Calculated properties

Ta2S5 (No. 65) / AM05 / density of states within about 0.2 eV of the Fermi level 0.563 states/eV per atom
VWSe4, 2D sheet, strained +2% along both in-plane axes / PBEsol / density of states within about 0.2 eV of the Fermi level 0.628 states/eV per atom / largest spin moment on one atom 0.000 μB / energy relative to the unstrained cell 8.353 meV/atom / mean in-plane stress, positive in tension 2.247 N/m
Co3PtSi4 (No. 146) / LAK / density of states within about 0.2 eV of the Fermi level 0.432 states/eV per atom
MoRu2Al (No. 225) / PBE / density of states within about 0.2 eV of the Fermi level 0.887 states/eV per atom / mean Fermi velocity 2.529 10⁵ m/s
PdPtTe2 (No. 164), +2.4% strain applied along the [1-100] axis / revPBE / density of states within about 0.2 eV of the Fermi level 0.499 states/eV per atom
WC-type WN, +0.5% strain applied along the [1-100] axis / PBEsol / density of states within about 0.2 eV of the Fermi level 0.495 states/eV per atom / mean Fermi velocity 7.237 10⁵ m/s / energy relative to the unstrained cell 0.410 meV/atom / uniaxial stress, positive in tension 2.693 GPa
tetrataenite (FeNi) / r2SCAN / density of states within about 0.2 eV of the Fermi level 0.549 states/eV per atom / mean Fermi velocity 5.655 10⁵ m/s / spin polarisation near the Fermi level -52.55 % / largest spin moment on one atom 2.872 μB; vs measured: FeNi (alloy, Fm-3m): ordered moment = 2.6 μB (for Fe, neutron diffuse scattering)
SmPtGa3 (No. 119) / PBE / density of states within about 0.2 eV of the Fermi level 1.869 states/eV per atom / spin polarisation near the Fermi level 74.98 % / largest spin moment on one atom 5.416 μB
TiW6 (No. 69) / r2SCAN / density of states within about 0.2 eV of the Fermi level 0.573 states/eV per atom
Zn2SSe (No. 166) / WC / density of states within about 0.2 eV of the Fermi level 0.182 states/eV per atom / mean Fermi velocity 3.803 10⁵ m/s
TiMoSi2 (Pmc21), +2.25% biaxial strain in the (100) plane / r2SCAN / density of states within about 0.2 eV of the Fermi level 0.749 states/eV per atom
NbTaC2 (No. 123) / optB86b-vdW / density of states within about 0.2 eV of the Fermi level 0.340 states/eV per atom / mean Fermi velocity 8.485 10⁵ m/s
SrFeCO2 (No. 123), -1.5% strain applied along the [001] axis / revTPSS / density of states within about 0.2 eV of the Fermi level 0.314 states/eV per atom / spin polarisation near the Fermi level 2.93 % / largest spin moment on one atom 2.067 μB
HfRuCoNi (No. 216), cell parameters taken from TiRuCoNi / PBE+rVV10L / density of states within about 0.2 eV of the Fermi level 0.715 states/eV per atom / mean Fermi velocity 2.015 10⁵ m/s / spin polarisation near the Fermi level -53.49 % / largest spin moment on one atom 1.713 μB
La2Ag4AlGa (R-3m), on the lattice of La2Ag4PbGa / PBE / density of states within about 0.2 eV of the Fermi level 0.422 states/eV per atom
ScNbB4 (No. 191) / LAK / density of states within about 0.2 eV of the Fermi level 0.154 states/eV per atom
CuAl4 (No. 68) / PBE / density of states within about 0.2 eV of the Fermi level 0.330 states/eV per atom
Sb (No. 221) / LDA / density of states within about 0.2 eV of the Fermi level 0.510 states/eV per atom / mean Fermi velocity 15.56 10⁵ m/s
Sn2GeSi (No. 25), +1% strain applied along the [001] axis / PW91 (remark: doubtful) / density of states within about 0.2 eV of the Fermi level 0.083 states/eV per atom
Si3C (No. 160), -1.5% strain applied along the [1-100] axis / LDA / density of states within about 0.2 eV of the Fermi level 0.208 states/eV per atom / mean Fermi velocity 8.196 10⁵ m/s / energy relative to the unstrained cell 0.832 meV/atom / uniaxial stress, positive in tension -1.698 GPa
HfWO5 (No. 6), +4.5% (100) biaxial strain / WC (remark: doubtful) / density of states within about 0.2 eV of the Fermi level 0.109 states/eV per atom
HfZrTiN3 (No. 44) / PBE / density of states within about 0.2 eV of the Fermi level 0.397 states/eV per atom
TaPbSe2 (No. 187), -1% strain applied along the [11-20] axis / LDA / density of states within about 0.2 eV of the Fermi level 0.369 states/eV per atom / mean Fermi velocity 5.073 10⁵ m/s / uniaxial stress, positive in tension -1.256 GPa
InNbP2I2 (No. 10), 1.5 GPa / optB88-vdW / density of states within about 0.2 eV of the Fermi level 0.516 states/eV per atom
MoV4N5 (No. 166), 8 GPa / r2SCAN / density of states within about 0.2 eV of the Fermi level 0.788 states/eV per atom
CuGaTe2 (No. 160) / PBEsol / density of states within about 0.2 eV of the Fermi level 0.181 states/eV per atom / mean Fermi velocity 4.301 10⁵ m/s / shear modulus (Hill average) 19.88 GPa / Young's modulus (Hill average) 53.17 GPa / energy relative to the I-42d structure 50.13 meV/atom / Poisson's ratio (Hill average) 0.337; vs measured: CuGaTe2 (chalcopyrite, I-42d): Young's modulus = 60.4 GPa (ultrasound)
Heusler TiFe2Sn, (001)-plane biaxial strain: +1%, cell clamped out of plane / PBEsol (remark: doubtful) / density of states within about 0.2 eV of the Fermi level 0.150 states/eV per atom / energy relative to the unstrained cell 3.290 meV/atom
Al2NAs (No. 156) / PBE / density of states within about 0.2 eV of the Fermi level 0.112 states/eV per atom / shear modulus (Hill average) 43.08 GPa / Young's modulus (Hill average) 112.5 GPa / elastic constant C11 142.8 GPa / elastic constant C12 74.49 GPa / elastic constant C13 58.48 GPa
WTaGe2Si2 (No. 99) / SCAN / density of states within about 0.2 eV of the Fermi level 0.225 states/eV per atom
La2AlRuO6 (No. 123) / PBEsol / density of states within about 0.2 eV of the Fermi level 0.345 states/eV per atom
SnCd3Se2Te2 (P4mm), +3% biaxial strain in the (001) plane / LDA / density of states within about 0.2 eV of the Fermi level 0.256 states/eV per atom / energy relative to the unstrained cell 16.62 meV/atom / mean in-plane stress, positive in tension 3.410 GPa
InS (No. 194), optimized from the NiAs prototype / r2SCAN+rVV10 / density of states within about 0.2 eV of the Fermi level 0.310 states/eV per atom / mean Fermi velocity 7.587 10⁵ m/s